HSE06 gives In1 N4 Sc2 Y1 [Pmmm] (biaxially strained by +2.25% in the (010) plane) a calculated bandgap energy of 1.72 eV.
LDA predicts that ordered Ga0.75Al0.25P [I-42m] has a calculated bandgap energy of 1.47 eV.
r2SCAN predicts that Cu1 S1 Se2 Sn1 Y1 [Cc] (biaxially strained by +1.2% in the (100) plane) has an E(ε) − E(0) of 1.932 meV/atom and an average in-plane stress (tensile positive) of 1.052 GPa.
LDA predicts that Al4 La1 [I4/mmm] has an enthalpy of formation of -0.19 eV/atom. In experiments on Al4 La1 (β'), the formation enthalpy is -176 kJ/mol.
HSE06 gives TiIrRhAl [I-4m2] a bulk modulus K of 241 GPa.
r²SCAN-L gives In2 Se1 [P-3m1] an average volume per atom of 28.7 Å3/atom.
PBEsol predicts that C7 Mo2 Si2 Ti3 [R3m] has an average volume per atom of 12.0 Å3/atom.
MACE-MPA-0 (machine-learned potential) gives O6 Pb1 Sc2 Ti1 [R3] (biaxially strained by +1.2% in the (0001) plane) an E(ε) − E(0) of 3.214 meV/atom and an average in-plane stress (tensile positive) of 3.311 GPa.
Stillinger-Weber (force field) gives ordered Cd0.5Zn0.5Se0.5Te0.5 [Pmm2] (biaxially strained by +2% in the (001) plane) an E(ε) − E(0) of 5.061 meV/atom and an average in-plane stress (tensile positive) of 1.436 GPa.
r2SCAN gives CoSi [Pnma] (+2.4% biaxial strain in the (001) plane) a min. optical phonon freq. at Γ (imag. as negative) of 155.7 cm⁻¹.
PBEsol gives Lu2BiAsO8 [C2] (-1.2% biaxial strain in the (001) plane) an average volume per atom of 11.8 Å3/atom.
r2SCAN gives Cd2 Pb3 S3 Se2 [Imm2] an enthalpy of formation of -0.55 eV/atom.
SevenNet-0 (machine-learned potential) predicts that Cu1 O4 Sc2 [P4/ncc] (remark: not the ground state) has a min. optical phonon freq. at Γ (imag. as negative) of 123.8 cm⁻¹.
LDA+U predicts that O11 Sb2 Ti4 [C2/m] has a calculated bandgap energy of 2.17 eV.
r2SCAN predicts that Al2 Ge1 O8 Sc2 [C2/m] has an average nearest-neighbor distance around Al (CN = 4) of 1.887 Å and an average nearest-neighbor distance around Sc (CN = 4) of 2.009 Å.
PET-OMat-S+D3(BJ) (machine-learned potential) predicts that ordered AlSI0.25Cl0.25Br0.5 [P1] has a modulus of rigidity (Hill average) of 8.13 GPa, an E_VRH of 20.28 GPa, a highest zone-center phonon frequency of the computed cell of 539.3 cm⁻¹, an enthalpy of mixing ΔH_mix from the Cm end members Al2S2ClBr and Al2S2IBr of -1.135 meV/atom and a ν_H of 0.247.
GFN1-xTB (tight binding) predicts that ordered Ge0.25Si0.75 [R-3] (biaxially strained by +1% in the (0001) plane, cell otherwise fixed) has a DOS near E_F (about ±0.2 eV) of 0.129 states/eV per atom, an E(ε) − E(0) of 1.908 meV/atom and an average in-plane stress (tensile positive) of 1.458 GPa.
optB88-vdW gives Al3 Pd2 Sc3 Si1 [P-62m] a DOS near E_F (about ±0.2 eV) of 0.439 states/eV per atom.
LDA (VWN) gives ordered Mg0.25Zn0.75S [P-43m] (biaxially strained by -4.5% in the (001) plane) a calculated bandgap energy of 2.14 eV. Experimentally, Mg0.25Zn0.75S (alloy, P63mc) has a band gap of 3.95 eV (film, 300 K, optical transmission).
HSE12+SOC gives CdHg3SeS2Te [Cm] an effective mass of electrons of 0.05 m0.
vdW-DF3-opt1 predicts that S2 Se2 Te2 Zr3 [P3m1] has an average volume per atom of 25.4 Å3/atom.
SevenNet-0 (machine-learned potential) predicts that stannite-type CuMn2InSe4 [I-42m] (biaxially strained by -2.25% in the (001) plane) has an average volume per atom of 25.3 Å3/atom.
PBEsol gives C4 Cd1 N4 Pb1 S4 [C2] an average volume per atom of 19.9 Å3/atom.
PBEsol predicts that ordered Cs2Se0.5Te0.5 [P4/mmm] has an effective mass of electrons of 0.32 m0.
r2SCAN predicts that Ag2 Ba1 S2 Se2 Sn1 [C2] (biaxially strained by -2% in the (001) plane) has a calculated lowest direct bandgap of 0.948 eV.
PBEsol predicts that C3 Hf1 N3 Ti5 [P4mm] (remark: without LO-TO splitting) has a highest-frequency Γ mode without LO–TO splitting of 678 cm⁻¹.
PBEsol gives Al1 As6 Ga5 [C222] (remark: without LO-TO splitting) a highest-frequency Γ mode without LO–TO splitting of 357 cm⁻¹.
MACE-MPA-0 (machine-learned potential) gives ordered Ga0.5Al0.25In0.25As0.75Sb0.25 [Cm] an average volume per atom of 26.5 Å3/atom.
MGGAC predicts that Be1 Cd1 Se4 Zn2 [P-42m] has a hole effective mass m_h* harmonically averaged over directions of 0.422 m0.
r²SCAN+rVV10 predicts that WGe2 [I4/mmm] (+2% biaxial strain in the (001) plane) has an average volume per atom of 15.4 Å3/atom.
r2SCAN predicts that ScHfAu4 [P4/mmm] has an enthalpy of formation of -0.76 eV/atom.
r2SCAN gives Ag1 In1 Se2 [R-3m] (biaxially strained by -0.75% in the (11-20) plane) a DOS near E_F (about ±0.2 eV) of 0.215 states/eV per atom, an avg. Fermi velocity v_F of 3.527 10⁵ m/s, an E(ε) − E(0) of 0.864 meV/atom and an average in-plane stress (tensile positive) of -0.826 GPa.